## monoclinic Sn₃S₂Se₄ [Cm]
GGA-PBEsol results
harmonic average of the effective mass of holes over crystal directions: 0.656 m0

## rhombohedral InAlPBi [R3m], (112̄0) facet, 8.6 Å film
GGA-PBEsol results
ionisation energy: 4.7 eV

## tetragonal TiNbRu₂ [P4/mmm]
GGA-PBEsol results
atomic volume: 15 Å³ per atom

## monoclinic MgZnCdO₃ [Cm]
r²SCAN results
calculated energy band gap: 1.4 eV

## W2C [P-31m], F substituting for C (site 2 of 2), 1 in 9
GGA-PBEsol results
lattice parameter a: 5.250 angstrom
lattice constant c: 4.736 angstrom
doped-site bond distance d_avg, averaged over the 6 nearest neighbours: 2.371 angstrom
relative change in volume per atom: 1.635 %

## tetragonal ordered Hf₀.₅Zr₀.₅O₂ [P4̄m2], neutral vacancy on the Hf sublattice (VHf), 24-atom cell
GGA-PBEsol results
calculated width of the largest electronic gap close to EF: 3.036 eV
calculated E_gap (HOMO-LUMO): 0.104 eV

## rock-salt SnAs [Fm-3m], (001) surface, 8.6 Å film
SevenNet-0 (machine-learned potential) results
γ_surf: 0.2 J/m2

## rocksalt BaS [Fm3̄m]
GGA-PBEsol results
atomic volume: 32 Å³ per atom
measured: volume = 32.58 Å³/atom (diffraction)

## V2WGe6 [C222], (001) surface, 19.9 Å film
GGA-PBE results
γ_surf: 1.3 J/m2

## trigonal Al₂NP [P3m1], substitutional O impurity at the N site (ON), 1 in 9
GGA-PBEsol results
calculated E_gap (HOMO-LUMO): 0.000 eV

## marcasite-type RuSb₂, (010) facet, 13.3 Å film
r²SCAN results
work function: 4.8 eV

## Mo2SeTe3 [P-3m1], neutral O interstitial, 36-atom cell, from the pure elements
GGA-PBE results
remark: doubtful: it includes the strain energy of another functional's geometry
ΔEf: -0.6 eV

## monoclinic HfTiSe₂Te₂ [P2/m]
PBE+D3(BJ) results
atomic volume: 25 Å³ per atom

## orthorhombic In₂AlSb₂As [Imm2], (100) facet, 6.6 Å film
HSE results
calculated direct gap Eg,dir: 1.115 eV

## orthorhombic PtNiGeSi [Pmn2₁]
GGA-PBE results
formation energy: -0.5 eV atom⁻¹

## TiO2 [Pnma], (001) surface, 9.0 Å film
r²SCAN results
electron affinity χ: 3.9 eV
measured: TiO2 (phase not stated): electron affinity = 4.2 eV (approximate, solar cell photoanode)

## La₃Mg, (111) surface slab, about 9 Å thick
GGA-PBEsol results
mean density of states in a window of roughly ±0.2 eV centred on EF: 1.330 states/eV per atom

## hexagonal MgPtHgSi [P6₃mc], substitutional Al impurity at the Hg site (AlHg), 1 in 8
GGA-PBE results
lattice parameter a: 4.142 angstrom
lattice constant c: 10.21 angstrom
doped-site bond distance d_avg, averaged over the 11 nearest neighbours: 2.871 angstrom
relative change in volume per atom: 3.793 %

## ilmenite-type LiNbO₃ [R3̄], neutral vacancy on the Nb sublattice (VNb), 40-atom cell
GGA-PBEsol results
average outward breathing displacement of the defect's nearest neighbours: 0.335 angstrom
maximum host-atom displacement: 0.544 angstrom

## rocksalt TiN [Fm3̄m], (001) facet, 16.8 Å film
RPBE results
mean density of states in a window of roughly ±0.2 eV centred on EF: 0.415 states/eV per atom

## ThCr2Si2-type BaRh₂As₂, (101) facet, 3.8 Å film
GGA-PBEsol results
mean nearest-neighbor separation: 2.539 angstrom
slab thickness between the outermost nuclei: 2.600 angstrom
smallest interatomic separation: 2.347 angstrom

## trigonal NiAs₂O₆ [P3̄1m]
GGA-PBE results
lattice parameter a: 4.851 angstrom
lattice constant c: 4.482 angstrom
measured: a = 4.758, c = 4.435 Å (neutron powder diffraction)

## CsTlI2 [P-3m1], (10-10) surface, 9.0 Å film
GGA-PBE results
mean nearest-neighbor separation: 3.498 angstrom
slab thickness between the outermost nuclei: 6.840 angstrom
smallest interatomic separation: 3.389 angstrom

## orthorhombic Si₂P₂S [Cmc2₁]
HSE results
calculated direct gap Eg,dir: 2.167 eV

## trigonal InAl₂N₂P [P3m1], neutral vacancy on the N sublattice (VN) (next to 3 Al and 1 In), 24-atom cell, from the pure elements
LDA results
remark: doubtful: it includes the strain energy of another functional's geometry
ΔEf: 3.2 eV

## orthorhombic VNbO₄ [Imm2], (100) facet, 6.0 Å film
GGA-PBE results
net magnetic moment μ: 0.3 μB/atom

## monoclinic Zr₄NbN₅ [C2/m], substitutional O impurity at the N site (ON) (next to 6 Zr), 6.67% O
GGA-PBE results
remark: doubtful: the cells may differ in a second way, such as a distortion that only some of them made, so their differences needn't come from the stated change
mean density of states in a window of roughly ±0.4 eV centred on EF: 0.343 states/eV per atom

## orthorhombic CoNiCu [Imm2]
optB88-vdW results
mean density of states in a window of roughly ±0.2 eV centred on EF: 1.229 states/eV per atom
mean Fermi velocity ⟨vF⟩: 2.254 10⁵ m/s
spin polarization near the Fermi level: -74.15 %
max. atomic spin moment ms: 1.596 Bohr magnetons

## Sc3In2N5 [C2/m], (100) surface, 4.7 Å film
rev-vdW-DF2 results
work function: 4.2 eV

## Sn3SiGe4 [P-43m]
LDA results
mean density of states in a window of roughly ±0.4 eV centred on EF: 0.059 states/eV per atom
ΔE_mix vs. F4̄3m SiGe and F4̄3m SnGe: 26.03 meV atom⁻¹

## rock-salt ZrC [Fm-3m], (001) surface, 14.0 Å film
r²SCAN+rVV10 results
remark: doubtful: it includes the strain energy of another functional's geometry
γ_surf: 2.0 J/m2
measured: ZrC (Fm-3m): mean surface energy = 0.9 J/m²

## cubic Hf₃N₄ [I4̄3d], neutral N self-interstitial (Nᵢ), 28-atom cell
r²SCAN results
net magnetic moment of the simulation cell (spin only): 1 Bohr magnetons
max. atomic spin moment ms: 0.244 Bohr magnetons